* ZrAu (No. 221): PBEsol mean Fermi speed 3.616 10⁵ m/s
* MoReTe4 (P-6m2): PW91 magnetic moment 0.12 μB per atom
* CuSe (P4/nmm): r²SCAN+rVV10 DOS near EF (about ±0.2 eV) 0.674 states/eV per atom, mean Fermi speed 4.535 10⁵ m/s
* magnesium germanium nitride (MgGeN2) (No. 160), +1.5% biaxial strain in the (0001) plane: r²SCAN (remark: without LO-TO splitting) highest-frequency Γ mode without LO–TO splitting 823 cm⁻¹
* Ni6GaAl (No. 123), at 3 GPa: PBE magnetic moment 0.19 μB per atom
* Co3Sn2S2 (R-3m), +0.5% biaxial strain in the (0001) plane: HSE06 maximum local spin moment 0.526 Bohr magnetons [measured: unstrained Co3Sn2S2 (rhombohedral shandite, R-3m): ordered moment 0.3 μB (for Co, earlier transport measurements as cited)]
* Si5C7 (Amm2), at 1 GPa: rev-vdW-DF2 calculated band-gap energy 0.00 eV
* Mg2SSe (No. 115), +0.5% uniaxial strain along [110]: vdW-DF2 calculated band-gap energy 2.70 eV
* β-silver bismuth diselenide, -0.8% biaxial strain in the (10-10) plane: GLLB-SC calculated minimum direct band gap 1.367 eV
* Tm3Co2Si3 (No. 63): PBE lattice parameter along the a axis 4.065 Å, b-axis length 10.26 Å, cell parameter along the c axis 13.41 Å
* Bi2FeNiO6 (No. 146): SevenNet-l3i5 (machine-learned potential) min. optical phonon freq. at Γ (imag. as negative) 77.17 cm⁻¹
* cubic BaSnO3 (Pm-3m), -0.75% uniaxial strain along [110]: PET-OMat-S (machine-learned potential) (remark: without LO-TO splitting) highest-frequency Γ mode without LO–TO splitting 580 cm⁻¹ [measured: BaSnO3 (cubic perovskite, Pm-3m): highest zone-centre phonon 723 cm⁻¹ (single crystal, LO3 mode, flux-grown, far-IR spectroscopy)]
* MgZnSe2 (No. 160), +0.5% uniaxial strain along [11-20]: PBEsol E_strained − E_unstrained 0.108 meV/atom, axial stress under uniaxial loading (tensile positive) 0.286 GPa
* Zr2V2WRe (No. 12): r²SCAN atomic volume 17.2 A^3/atom
* KZrPBr2 (No. 187): GW (G0W0@LDA) calculated band-gap energy 1.39 eV
* Ga4TeSeS2 (P3m1), -2.4% biaxial strain in the (0001) plane: PBE+D3(BJ) out-of-plane strain ε⊥ for the (0001) orientation 1.559 %
* GeBi2S2Te2, 2D form, +1.6% uniaxial strain in its plane, at right angles to a shortest lattice vector: PET-OMat-S (machine-learned potential) min. optical phonon freq. at Γ (imag. as negative) 22.62 cm⁻¹
* MgHgSe2 (R3m): RPBE min. optical phonon freq. at Γ (imag. as negative) 37.70 cm⁻¹
* Mn3FeNi4 (P4/mmm), +1% biaxial strain in the (001) plane: PBEsol DOS near EF (about ±0.2 eV) 0.788 states/eV per atom, electron spin polarization in an energy window around EF -55.44 %, maximum local spin moment 3.423 Bohr magnetons, E_strained − E_unstrained 0.558 meV/atom, mean biaxial stress (tension positive) 0.643 GPa
* cubic potassium metaaluminate, on the lattice of RbAlO2: TASK calculated band-gap energy 5.89 eV
* gallium monoarsenide (GaAs), +1.6% uniaxial strain along [110]: GFN1-xTB (tight binding) atomic volume 24.3 A^3/atom [measured: unstrained GaAs (F-43m): volume 22.59 Å³/atom (diffraction)]
* wurtzite SiGe (P63mc), +1% biaxial strain in the (0001) plane: PBEsol (remark: doubtful: the gap is so narrow that the bands may be inverted) conduction-band effective mass 0.12 m_e
* Co5N8 (No. 216), on the lattice of Co5O8: optB88-vdW calculated band-gap energy 0.00 eV
* rhodium monogermanide (RhGe) (No. 216): PBE density 6.968 g/cm3, average nearest-neighbour interatomic distance 2.386 Å, lattice parameter along the a axis 5.510 Å, shortest Rh nearest-neighbor distance 2.386 Å [measured: RhGe (orthorhombic, Pnma): density 9.7 g/cm³]